{"formula": "trigonal YGeSbO6", "sg": "P312, #149", "case": "temperature: 300", "xc": "Boltzmann equation in PET-MAD, on a structure that the potential relaxed and DFT didn't", "mean LTC at 300 K (phonon Boltzmann equation, machine-learned force field) [W/(m·K)]": 13.78, "lattice thermal conductivity (LTC) along the highest-LTC direction, MLFF-based BTE, 300 K [W/(m·K)]": 15.17, "smallest eigenvalue of κ_lat (ML potential, phonon BTE, T = 300 K) [W/(m·K)]": 11.01, "highest-to-lowest directional ratio of lattice thermal conductivity κ_l at 300 K obtained by solving the BTE with a machine learning potential (MLP)": 1.38, "average lattice thermal conductivity without isotope scattering at 300 K from the Boltzmann transport equation with a machine-learned interatomic potential [W/(m·K)]": 13.92, "mean relative phonon linewidth at 300 K (BTE, machine-learning potential) [%]": 0.96}
{"formula": "tetragonal magnesium arsenide", "sg": "I41/acd, #142", "case": "temperature: 300", "xc": "Boltzmann equation in PET-MAD, on a structure that the potential relaxed and DFT didn't", "mean LTC at 300 K (phonon Boltzmann equation, machine-learned force field) [W/(m·K)]": 3.02, "lattice thermal conductivity (LTC) along the highest-LTC direction, MLFF-based BTE, 300 K [W/(m·K)]": 3.19, "smallest eigenvalue of κ_lat (ML potential, phonon BTE, T = 300 K) [W/(m·K)]": 2.66, "highest-to-lowest directional ratio of lattice thermal conductivity κ_l at 300 K obtained by solving the BTE with a machine learning potential (MLP)": 1.20, "average lattice thermal conductivity without isotope scattering at 300 K from the Boltzmann transport equation with a machine-learned interatomic potential [W/(m·K)]": 3.02, "mean relative phonon linewidth at 300 K (BTE, machine-learning potential) [%]": 1.59}
{"formula": "rhombohedral Cu3ScSe3", "sg": "R-3, #148", "case": "temperature: 300", "xc": "Boltzmann equation in PET-MAD, on a structure that the potential relaxed and DFT didn't", "mean LTC at 300 K (phonon Boltzmann equation, machine-learned force field) [W/(m·K)]": 1.29, "lattice thermal conductivity (LTC) along the highest-LTC direction, MLFF-based BTE, 300 K [W/(m·K)]": 1.58, "smallest eigenvalue of κ_lat (ML potential, phonon BTE, T = 300 K) [W/(m·K)]": 1.15, "highest-to-lowest directional ratio of lattice thermal conductivity κ_l at 300 K obtained by solving the BTE with a machine learning potential (MLP)": 1.37, "average lattice thermal conductivity without isotope scattering at 300 K from the Boltzmann transport equation with a machine-learned interatomic potential [W/(m·K)]": 1.30, "mean relative phonon linewidth at 300 K (BTE, machine-learning potential) [%]": 7.68}
{"formula": "SiO2", "sg": "C2/c", "case": "temperature: 300", "xc": "Boltzmann equation in PET-MAD, on a structure that the potential relaxed and DFT didn't", "mean LTC at 300 K (phonon Boltzmann equation, machine-learned force field) [W/(m·K)]": 6.39, "lattice thermal conductivity (LTC) along the highest-LTC direction, MLFF-based BTE, 300 K [W/(m·K)]": 7.71, "smallest eigenvalue of κ_lat (ML potential, phonon BTE, T = 300 K) [W/(m·K)]": 5.14, "highest-to-lowest directional ratio of lattice thermal conductivity κ_l at 300 K obtained by solving the BTE with a machine learning potential (MLP)": 1.50, "average lattice thermal conductivity without isotope scattering at 300 K from the Boltzmann transport equation with a machine-learned interatomic potential [W/(m·K)]": 6.41, "mean relative phonon linewidth at 300 K (BTE, machine-learning potential) [%]": 1.50, "observed": "SiO2 (amorphous, vitreous silica): thermal conductivity 1.4 W/(m K) (298 K)"}
{"formula": "Li6PTe4I3", "sg": "R3", "case": "temperature: 300", "xc": "Boltzmann equation in PET-MAD, on a structure that the potential relaxed and DFT didn't", "mean LTC at 300 K (phonon Boltzmann equation, machine-learned force field) [W/(m·K)]": 1.22, "lattice thermal conductivity (LTC) along the highest-LTC direction, MLFF-based BTE, 300 K [W/(m·K)]": 1.32, "smallest eigenvalue of κ_lat (ML potential, phonon BTE, T = 300 K) [W/(m·K)]": 1.17, "highest-to-lowest directional ratio of lattice thermal conductivity κ_l at 300 K obtained by solving the BTE with a machine learning potential (MLP)": 1.13, "average lattice thermal conductivity without isotope scattering at 300 K from the Boltzmann transport equation with a machine-learned interatomic potential [W/(m·K)]": 1.23, "mean relative phonon linewidth at 300 K (BTE, machine-learning potential) [%]": 2.89}
{"formula": "tetragonal ordered Mg0.2Zn0.8S", "sg": "I-4m2, #119", "case": "temperature: 300, grain: 20", "xc": "Boltzmann equation in PET-MAD, on a structure that the potential relaxed and DFT didn't", "mean LTC at 300 K (phonon Boltzmann equation, machine-learned force field) [W/(m·K)]": 18.76, "lattice thermal conductivity (LTC) along the highest-LTC direction, MLFF-based BTE, 300 K [W/(m·K)]": 20.71, "smallest eigenvalue of κ_lat (ML potential, phonon BTE, T = 300 K) [W/(m·K)]": 14.87, "highest-to-lowest directional ratio of lattice thermal conductivity κ_l at 300 K obtained by solving the BTE with a machine learning potential (MLP)": 1.39, "average lattice thermal conductivity without isotope scattering at 300 K from the Boltzmann transport equation with a machine-learned interatomic potential [W/(m·K)]": 19.87, "mean relative phonon linewidth at 300 K (BTE, machine-learning potential) [%]": 1.40}
{"formula": "tetragonal CaBeSi", "sg": "P4/nmm, #129", "case": "temperature: 300", "xc": "Boltzmann equation in PET-MAD, on a structure that the potential relaxed and DFT didn't", "mean LTC at 300 K (phonon Boltzmann equation, machine-learned force field) [W/(m·K)]": 7.81, "lattice thermal conductivity (LTC) along the highest-LTC direction, MLFF-based BTE, 300 K [W/(m·K)]": 9.23, "smallest eigenvalue of κ_lat (ML potential, phonon BTE, T = 300 K) [W/(m·K)]": 4.96, "highest-to-lowest directional ratio of lattice thermal conductivity κ_l at 300 K obtained by solving the BTE with a machine learning potential (MLP)": 1.86, "average lattice thermal conductivity without isotope scattering at 300 K from the Boltzmann transport equation with a machine-learned interatomic potential [W/(m·K)]": 7.92, "mean relative phonon linewidth at 300 K (BTE, machine-learning potential) [%]": 2.89}
{"formula": "monoclinic Cs2Si2Te2S3", "sg": "C2/c, #15", "case": "temperature: 300", "xc": "Boltzmann equation in PET-MAD, on a structure that the potential relaxed and DFT didn't", "mean LTC at 300 K (phonon Boltzmann equation, machine-learned force field) [W/(m·K)]": 0.22, "lattice thermal conductivity (LTC) along the highest-LTC direction, MLFF-based BTE, 300 K [W/(m·K)]": 0.27, "smallest eigenvalue of κ_lat (ML potential, phonon BTE, T = 300 K) [W/(m·K)]": 0.17, "highest-to-lowest directional ratio of lattice thermal conductivity κ_l at 300 K obtained by solving the BTE with a machine learning potential (MLP)": 1.64, "average lattice thermal conductivity without isotope scattering at 300 K from the Boltzmann transport equation with a machine-learned interatomic potential [W/(m·K)]": 0.22, "mean relative phonon linewidth at 300 K (BTE, machine-learning potential) [%]": 4.31}
{"formula": "behierite (tantalum borate)", "case": "temperature: 300, grain: 20", "xc": "Boltzmann equation in PET-MAD, on a structure that the potential relaxed and DFT didn't", "mean LTC at 300 K (phonon Boltzmann equation, machine-learned force field) [W/(m·K)]": 40.44, "lattice thermal conductivity (LTC) along the highest-LTC direction, MLFF-based BTE, 300 K [W/(m·K)]": 46.56, "smallest eigenvalue of κ_lat (ML potential, phonon BTE, T = 300 K) [W/(m·K)]": 37.38, "highest-to-lowest directional ratio of lattice thermal conductivity κ_l at 300 K obtained by solving the BTE with a machine learning potential (MLP)": 1.25, "average lattice thermal conductivity without isotope scattering at 300 K from the Boltzmann transport equation with a machine-learned interatomic potential [W/(m·K)]": 40.59, "mean relative phonon linewidth at 300 K (BTE, machine-learning potential) [%]": 0.69}
{"formula": "monoclinic bismuth nickelate", "sg": "P21/c, #14", "case": "temperature: 300", "xc": "Boltzmann equation in PET-OMat, on a structure that the potential relaxed and DFT didn't", "mean LTC at 300 K (phonon Boltzmann equation, machine-learned force field) [W/(m·K)]": 0.76, "lattice thermal conductivity (LTC) along the highest-LTC direction, MLFF-based BTE, 300 K [W/(m·K)]": 0.80, "smallest eigenvalue of κ_lat (ML potential, phonon BTE, T = 300 K) [W/(m·K)]": 0.74, "highest-to-lowest directional ratio of lattice thermal conductivity κ_l at 300 K obtained by solving the BTE with a machine learning potential (MLP)": 1.07, "average lattice thermal conductivity without isotope scattering at 300 K from the Boltzmann transport equation with a machine-learned interatomic potential [W/(m·K)]": 0.76, "mean relative phonon linewidth at 300 K (BTE, machine-learning potential) [%]": 6.02}
{"formula": "rhombohedral ordered BeTe0.25Se0.75", "sg": "R3m, #160", "case": "temperature: 300, grain: 20", "xc": "Boltzmann equation in PET-MAD, on a structure that the potential relaxed and DFT didn't", "mean LTC at 300 K (phonon Boltzmann equation, machine-learned force field) [W/(m·K)]": 46.26, "lattice thermal conductivity (LTC) along the highest-LTC direction, MLFF-based BTE, 300 K [W/(m·K)]": 54.03, "smallest eigenvalue of κ_lat (ML potential, phonon BTE, T = 300 K) [W/(m·K)]": 30.71, "highest-to-lowest directional ratio of lattice thermal conductivity κ_l at 300 K obtained by solving the BTE with a machine learning potential (MLP)": 1.76, "average lattice thermal conductivity without isotope scattering at 300 K from the Boltzmann transport equation with a machine-learned interatomic potential [W/(m·K)]": 72.15, "mean relative phonon linewidth at 300 K (BTE, machine-learning potential) [%]": 0.27}
{"formula": "hexagonal Sr3Ir2O8", "sg": "P-6, #174", "case": "temperature: 300", "xc": "Boltzmann equation in PET-OMat, on a structure that the potential relaxed and DFT didn't", "remark": "without scattering by spins", "mean LTC at 300 K (phonon Boltzmann equation, machine-learned force field) [W/(m·K)]": 4.67, "lattice thermal conductivity (LTC) along the highest-LTC direction, MLFF-based BTE, 300 K [W/(m·K)]": 9.99, "smallest eigenvalue of κ_lat (ML potential, phonon BTE, T = 300 K) [W/(m·K)]": 2.01, "highest-to-lowest directional ratio of lattice thermal conductivity κ_l at 300 K obtained by solving the BTE with a machine learning potential (MLP)": 4.98, "average lattice thermal conductivity without isotope scattering at 300 K from the Boltzmann transport equation with a machine-learned interatomic potential [W/(m·K)]": 4.70, "lattice thermal conductivity along the a axis at 300 K from the Boltzmann transport equation with a machine learning interatomic potential [W/(m·K)]": 2.01}
{"formula": "monoclinic CuBeF4", "sg": "C2/c, #15", "case": "temperature: 300", "xc": "Boltzmann equation in PET-MAD, on a structure that the potential relaxed and DFT didn't", "mean LTC at 300 K (phonon Boltzmann equation, machine-learned force field) [W/(m·K)]": 4.23, "lattice thermal conductivity (LTC) along the highest-LTC direction, MLFF-based BTE, 300 K [W/(m·K)]": 6.34, "smallest eigenvalue of κ_lat (ML potential, phonon BTE, T = 300 K) [W/(m·K)]": 2.25, "highest-to-lowest directional ratio of lattice thermal conductivity κ_l at 300 K obtained by solving the BTE with a machine learning potential (MLP)": 2.82, "average lattice thermal conductivity without isotope scattering at 300 K from the Boltzmann transport equation with a machine-learned interatomic potential [W/(m·K)]": 4.24, "mean relative phonon linewidth at 300 K (BTE, machine-learning potential) [%]": 2.81}
{"formula": "orthorhombic CuAsS", "sg": "Pnma, #62", "case": "temperature: 300", "xc": "Boltzmann equation in PET-MAD, on a structure that the potential relaxed and DFT didn't", "mean LTC at 300 K (phonon Boltzmann equation, machine-learned force field) [W/(m·K)]": 7.50, "lattice thermal conductivity (LTC) along the highest-LTC direction, MLFF-based BTE, 300 K [W/(m·K)]": 9.22, "smallest eigenvalue of κ_lat (ML potential, phonon BTE, T = 300 K) [W/(m·K)]": 5.98, "highest-to-lowest directional ratio of lattice thermal conductivity κ_l at 300 K obtained by solving the BTE with a machine learning potential (MLP)": 1.54, "average lattice thermal conductivity without isotope scattering at 300 K from the Boltzmann transport equation with a machine-learned interatomic potential [W/(m·K)]": 7.54, "mean relative phonon linewidth at 300 K (BTE, machine-learning potential) [%]": 2.17}
{"formula": "orthorhombic YWN3", "sg": "Pnma, #62", "case": "temperature: 300", "xc": "Boltzmann equation in PET-MAD, on a structure that the potential relaxed and DFT didn't", "mean LTC at 300 K (phonon Boltzmann equation, machine-learned force field) [W/(m·K)]": 4.92, "lattice thermal conductivity (LTC) along the highest-LTC direction, MLFF-based BTE, 300 K [W/(m·K)]": 6.63, "smallest eigenvalue of κ_lat (ML potential, phonon BTE, T = 300 K) [W/(m·K)]": 3.06, "highest-to-lowest directional ratio of lattice thermal conductivity κ_l at 300 K obtained by solving the BTE with a machine learning potential (MLP)": 2.17, "average lattice thermal conductivity without isotope scattering at 300 K from the Boltzmann transport equation with a machine-learned interatomic potential [W/(m·K)]": 4.92, "mean relative phonon linewidth at 300 K (BTE, machine-learning potential) [%]": 3.19}
{"formula": "monoclinic LiLa2SbO6", "sg": "P21/c, #14", "case": "temperature: 300", "xc": "Boltzmann equation in PET-MAD, on a structure that the potential relaxed and DFT didn't", "mean LTC at 300 K (phonon Boltzmann equation, machine-learned force field) [W/(m·K)]": 2.46, "lattice thermal conductivity (LTC) along the highest-LTC direction, MLFF-based BTE, 300 K [W/(m·K)]": 2.74, "smallest eigenvalue of κ_lat (ML potential, phonon BTE, T = 300 K) [W/(m·K)]": 2.24, "highest-to-lowest directional ratio of lattice thermal conductivity κ_l at 300 K obtained by solving the BTE with a machine learning potential (MLP)": 1.22, "average lattice thermal conductivity without isotope scattering at 300 K from the Boltzmann transport equation with a machine-learned interatomic potential [W/(m·K)]": 2.46, "mean relative phonon linewidth at 300 K (BTE, machine-learning potential) [%]": 3.66}
{"formula": "trigonal Na4Cu6O5", "sg": "P31c, #159", "case": "temperature: 300", "xc": "Boltzmann equation in PET-MAD, on a structure that the potential relaxed and DFT didn't", "mean LTC at 300 K (phonon Boltzmann equation, machine-learned force field) [W/(m·K)]": 0.92, "lattice thermal conductivity (LTC) along the highest-LTC direction, MLFF-based BTE, 300 K [W/(m·K)]": 0.92, "smallest eigenvalue of κ_lat (ML potential, phonon BTE, T = 300 K) [W/(m·K)]": 0.92, "highest-to-lowest directional ratio of lattice thermal conductivity κ_l at 300 K obtained by solving the BTE with a machine learning potential (MLP)": 1.00, "average lattice thermal conductivity without isotope scattering at 300 K from the Boltzmann transport equation with a machine-learned interatomic potential [W/(m·K)]": 0.92, "mean relative phonon linewidth at 300 K (BTE, machine-learning potential) [%]": 5.28}
{"formula": "VBO4", "sg": "I-4", "case": "temperature: 300", "xc": "Boltzmann equation in PET-MAD, on a structure that the potential relaxed and DFT didn't", "mean LTC at 300 K (phonon Boltzmann equation, machine-learned force field) [W/(m·K)]": 8.12, "lattice thermal conductivity (LTC) along the highest-LTC direction, MLFF-based BTE, 300 K [W/(m·K)]": 9.03, "smallest eigenvalue of κ_lat (ML potential, phonon BTE, T = 300 K) [W/(m·K)]": 6.29, "highest-to-lowest directional ratio of lattice thermal conductivity κ_l at 300 K obtained by solving the BTE with a machine learning potential (MLP)": 1.44, "average lattice thermal conductivity without isotope scattering at 300 K from the Boltzmann transport equation with a machine-learned interatomic potential [W/(m·K)]": 8.14, "mean relative phonon linewidth at 300 K (BTE, machine-learning potential) [%]": 3.16}
{"formula": "orthorhombic PbLuCuS3", "sg": "Pnma, #62", "case": "temperature: 300", "xc": "Boltzmann equation in PET-MAD, on a structure that the potential relaxed and DFT didn't", "mean LTC at 300 K (phonon Boltzmann equation, machine-learned force field) [W/(m·K)]": 0.65, "lattice thermal conductivity (LTC) along the highest-LTC direction, MLFF-based BTE, 300 K [W/(m·K)]": 1.03, "smallest eigenvalue of κ_lat (ML potential, phonon BTE, T = 300 K) [W/(m·K)]": 0.35, "highest-to-lowest directional ratio of lattice thermal conductivity κ_l at 300 K obtained by solving the BTE with a machine learning potential (MLP)": 2.96, "average lattice thermal conductivity without isotope scattering at 300 K from the Boltzmann transport equation with a machine-learned interatomic potential [W/(m·K)]": 0.65, "mean relative phonon linewidth at 300 K (BTE, machine-learning potential) [%]": 6.54}
{"formula": "tetragonal LiCu5V2S8", "sg": "P-42m, #111", "case": "temperature: 300", "xc": "Boltzmann equation in PET-MAD, on a structure that the potential relaxed and DFT didn't", "mean LTC at 300 K (phonon Boltzmann equation, machine-learned force field) [W/(m·K)]": 6.91, "lattice thermal conductivity (LTC) along the highest-LTC direction, MLFF-based BTE, 300 K [W/(m·K)]": 8.98, "smallest eigenvalue of κ_lat (ML potential, phonon BTE, T = 300 K) [W/(m·K)]": 2.79, "highest-to-lowest directional ratio of lattice thermal conductivity κ_l at 300 K obtained by solving the BTE with a machine learning potential (MLP)": 3.22, "average lattice thermal conductivity without isotope scattering at 300 K from the Boltzmann transport equation with a machine-learned interatomic potential [W/(m·K)]": 6.96, "mean relative phonon linewidth at 300 K (BTE, machine-learning potential) [%]": 1.93}
{"formula": "MgW6O12", "sg": "R3", "case": "temperature: 300, grain: 50", "xc": "Boltzmann equation in PET-MAD, on a structure that the potential relaxed and DFT didn't", "mean LTC at 300 K (phonon Boltzmann equation, machine-learned force field) [W/(m·K)]": 9.94, "lattice thermal conductivity (LTC) along the highest-LTC direction, MLFF-based BTE, 300 K [W/(m·K)]": 15.10, "smallest eigenvalue of κ_lat (ML potential, phonon BTE, T = 300 K) [W/(m·K)]": 7.37, "highest-to-lowest directional ratio of lattice thermal conductivity κ_l at 300 K obtained by solving the BTE with a machine learning potential (MLP)": 2.05, "average lattice thermal conductivity without isotope scattering at 300 K from the Boltzmann transport equation with a machine-learned interatomic potential [W/(m·K)]": 9.98, "mean relative phonon linewidth at 300 K (BTE, machine-learning potential) [%]": 1.40}
{"formula": "orthorhombic LaAuTe2", "sg": "Pbcm, #57", "case": "temperature: 300", "xc": "Boltzmann equation in PET-MAD, on a structure that the potential relaxed and DFT didn't", "mean LTC at 300 K (phonon Boltzmann equation, machine-learned force field) [W/(m·K)]": 0.76, "lattice thermal conductivity (LTC) along the highest-LTC direction, MLFF-based BTE, 300 K [W/(m·K)]": 1.03, "smallest eigenvalue of κ_lat (ML potential, phonon BTE, T = 300 K) [W/(m·K)]": 0.40, "highest-to-lowest directional ratio of lattice thermal conductivity κ_l at 300 K obtained by solving the BTE with a machine learning potential (MLP)": 2.57, "average lattice thermal conductivity without isotope scattering at 300 K from the Boltzmann transport equation with a machine-learned interatomic potential [W/(m·K)]": 0.77, "mean relative phonon linewidth at 300 K (BTE, machine-learning potential) [%]": 3.64}
{"formula": "orthorhombic yttrium oxyorthogermanate", "sg": "Pnma, #62", "case": "temperature: 300", "xc": "Boltzmann equation in PET-MAD, on a structure that the potential relaxed and DFT didn't", "mean LTC at 300 K (phonon Boltzmann equation, machine-learned force field) [W/(m·K)]": 7.53, "lattice thermal conductivity (LTC) along the highest-LTC direction, MLFF-based BTE, 300 K [W/(m·K)]": 10.71, "smallest eigenvalue of κ_lat (ML potential, phonon BTE, T = 300 K) [W/(m·K)]": 5.74, "highest-to-lowest directional ratio of lattice thermal conductivity κ_l at 300 K obtained by solving the BTE with a machine learning potential (MLP)": 1.86, "average lattice thermal conductivity without isotope scattering at 300 K from the Boltzmann transport equation with a machine-learned interatomic potential [W/(m·K)]": 7.55, "mean relative phonon linewidth at 300 K (BTE, machine-learning potential) [%]": 2.08}
{"formula": "rhombohedral Mg18Se5S13", "sg": "R3m, #160", "case": "temperature: 300", "xc": "Boltzmann equation in PET-MAD, on a structure that the potential relaxed and DFT didn't", "mean LTC at 300 K (phonon Boltzmann equation, machine-learned force field) [W/(m·K)]": 9.23, "lattice thermal conductivity (LTC) along the highest-LTC direction, MLFF-based BTE, 300 K [W/(m·K)]": 9.71, "smallest eigenvalue of κ_lat (ML potential, phonon BTE, T = 300 K) [W/(m·K)]": 8.99, "highest-to-lowest directional ratio of lattice thermal conductivity κ_l at 300 K obtained by solving the BTE with a machine learning potential (MLP)": 1.08, "average lattice thermal conductivity without isotope scattering at 300 K from the Boltzmann transport equation with a machine-learned interatomic potential [W/(m·K)]": 9.55, "mean relative phonon linewidth at 300 K (BTE, machine-learning potential) [%]": 0.70}
{"formula": "cubic tetracalcium trialuminate", "sg": "I-43m, #217", "case": "temperature: 300", "xc": "Boltzmann equation in PET-MAD, on a structure that the potential relaxed and DFT didn't", "mean LTC at 300 K (phonon Boltzmann equation, machine-learned force field) [W/(m·K)]": 5.19, "lattice thermal conductivity (LTC) along the highest-LTC direction, MLFF-based BTE, 300 K [W/(m·K)]": 5.19, "smallest eigenvalue of κ_lat (ML potential, phonon BTE, T = 300 K) [W/(m·K)]": 5.19, "highest-to-lowest directional ratio of lattice thermal conductivity κ_l at 300 K obtained by solving the BTE with a machine learning potential (MLP)": 1.00, "average lattice thermal conductivity without isotope scattering at 300 K from the Boltzmann transport equation with a machine-learned interatomic potential [W/(m·K)]": 5.20, "mean relative phonon linewidth at 300 K (BTE, machine-learning potential) [%]": 1.61}
{"formula": "tetragonal ordered Mg0.5Zn0.5S", "sg": "P-4m2, #115", "case": "temperature: 300", "xc": "Boltzmann equation in PET-MAD, on a structure that the potential relaxed and DFT didn't", "mean LTC at 300 K (phonon Boltzmann equation, machine-learned force field) [W/(m·K)]": 20.70, "lattice thermal conductivity (LTC) along the highest-LTC direction, MLFF-based BTE, 300 K [W/(m·K)]": 22.50, "smallest eigenvalue of κ_lat (ML potential, phonon BTE, T = 300 K) [W/(m·K)]": 17.09, "highest-to-lowest directional ratio of lattice thermal conductivity κ_l at 300 K obtained by solving the BTE with a machine learning potential (MLP)": 1.32, "average lattice thermal conductivity without isotope scattering at 300 K from the Boltzmann transport equation with a machine-learned interatomic potential [W/(m·K)]": 21.95, "mean relative phonon linewidth at 300 K (BTE, machine-learning potential) [%]": 0.83}
{"formula": "orthorhombic CdInGaSnP4", "sg": "P222, #16", "case": "temperature: 300", "xc": "Boltzmann equation in PET-MAD, on a structure that the potential relaxed and DFT didn't", "mean LTC at 300 K (phonon Boltzmann equation, machine-learned force field) [W/(m·K)]": 24.21, "lattice thermal conductivity (LTC) along the highest-LTC direction, MLFF-based BTE, 300 K [W/(m·K)]": 24.55, "smallest eigenvalue of κ_lat (ML potential, phonon BTE, T = 300 K) [W/(m·K)]": 23.97, "highest-to-lowest directional ratio of lattice thermal conductivity κ_l at 300 K obtained by solving the BTE with a machine learning potential (MLP)": 1.02, "average lattice thermal conductivity without isotope scattering at 300 K from the Boltzmann transport equation with a machine-learned interatomic potential [W/(m·K)]": 26.27, "mean relative phonon linewidth at 300 K (BTE, machine-learning potential) [%]": 0.37}
{"formula": "LaPtSbO6", "sg": "P312", "case": "temperature: 300", "xc": "Boltzmann equation in PET-MAD, on a structure that the potential relaxed and DFT didn't", "mean LTC at 300 K (phonon Boltzmann equation, machine-learned force field) [W/(m·K)]": 6.82, "lattice thermal conductivity (LTC) along the highest-LTC direction, MLFF-based BTE, 300 K [W/(m·K)]": 7.83, "smallest eigenvalue of κ_lat (ML potential, phonon BTE, T = 300 K) [W/(m·K)]": 4.80, "highest-to-lowest directional ratio of lattice thermal conductivity κ_l at 300 K obtained by solving the BTE with a machine learning potential (MLP)": 1.63, "average lattice thermal conductivity without isotope scattering at 300 K from the Boltzmann transport equation with a machine-learned interatomic potential [W/(m·K)]": 6.83, "mean relative phonon linewidth at 300 K (BTE, machine-learning potential) [%]": 1.09}
{"formula": "orthorhombic Zn2SbI", "sg": "Pna21, #33", "case": "temperature: 300", "xc": "Boltzmann equation in PET-MAD, on a structure that the potential relaxed and DFT didn't", "mean LTC at 300 K (phonon Boltzmann equation, machine-learned force field) [W/(m·K)]": 0.64, "lattice thermal conductivity (LTC) along the highest-LTC direction, MLFF-based BTE, 300 K [W/(m·K)]": 0.71, "smallest eigenvalue of κ_lat (ML potential, phonon BTE, T = 300 K) [W/(m·K)]": 0.59, "highest-to-lowest directional ratio of lattice thermal conductivity κ_l at 300 K obtained by solving the BTE with a machine learning potential (MLP)": 1.19, "average lattice thermal conductivity without isotope scattering at 300 K from the Boltzmann transport equation with a machine-learned interatomic potential [W/(m·K)]": 0.65, "mean relative phonon linewidth at 300 K (BTE, machine-learning potential) [%]": 7.10}
{"formula": "orthorhombic ZnSnO2F2", "sg": "Cmmm, #65", "case": "temperature: 300, grain: 20", "xc": "Boltzmann equation in PET-MAD, on a structure that the potential relaxed and DFT didn't", "mean LTC at 300 K (phonon Boltzmann equation, machine-learned force field) [W/(m·K)]": 10.53, "lattice thermal conductivity (LTC) along the highest-LTC direction, MLFF-based BTE, 300 K [W/(m·K)]": 13.79, "smallest eigenvalue of κ_lat (ML potential, phonon BTE, T = 300 K) [W/(m·K)]": 6.70, "highest-to-lowest directional ratio of lattice thermal conductivity κ_l at 300 K obtained by solving the BTE with a machine learning potential (MLP)": 2.06, "average lattice thermal conductivity without isotope scattering at 300 K from the Boltzmann transport equation with a machine-learned interatomic potential [W/(m·K)]": 10.70, "mean relative phonon linewidth at 300 K (BTE, machine-learning potential) [%]": 2.39}
{"formula": "tetragonal B4AsP3", "sg": "I-42m, #121", "case": "temperature: 300", "xc": "Boltzmann equation in PET-MAD, on a structure that the potential relaxed and DFT didn't", "mean LTC at 300 K (phonon Boltzmann equation, machine-learned force field) [W/(m·K)]": 276.99, "lattice thermal conductivity (LTC) along the highest-LTC direction, MLFF-based BTE, 300 K [W/(m·K)]": 283.09, "smallest eigenvalue of κ_lat (ML potential, phonon BTE, T = 300 K) [W/(m·K)]": 264.78, "highest-to-lowest directional ratio of lattice thermal conductivity κ_l at 300 K obtained by solving the BTE with a machine learning potential (MLP)": 1.07, "average lattice thermal conductivity without isotope scattering at 300 K from the Boltzmann transport equation with a machine-learned interatomic potential [W/(m·K)]": 290.12, "mean relative phonon linewidth at 300 K (BTE, machine-learning potential) [%]": 0.15}
{"formula": "famatinite-type In0.25Ga0.75N", "case": "temperature: 300", "xc": "Boltzmann equation in PET-MAD, on a structure that the potential relaxed and DFT didn't", "mean LTC at 300 K (phonon Boltzmann equation, machine-learned force field) [W/(m·K)]": 76.20, "lattice thermal conductivity (LTC) along the highest-LTC direction, MLFF-based BTE, 300 K [W/(m·K)]": 79.16, "smallest eigenvalue of κ_lat (ML potential, phonon BTE, T = 300 K) [W/(m·K)]": 70.28, "highest-to-lowest directional ratio of lattice thermal conductivity κ_l at 300 K obtained by solving the BTE with a machine learning potential (MLP)": 1.13, "average lattice thermal conductivity without isotope scattering at 300 K from the Boltzmann transport equation with a machine-learned interatomic potential [W/(m·K)]": 84.41, "mean relative phonon linewidth at 300 K (BTE, machine-learning potential) [%]": 0.20, "observed": "In0.25Ga0.75N (alloy, P63mc): thermal conductivity 2.8 W/(m K) (film, 608 nm, 295 K, time-domain thermoreflectance)"}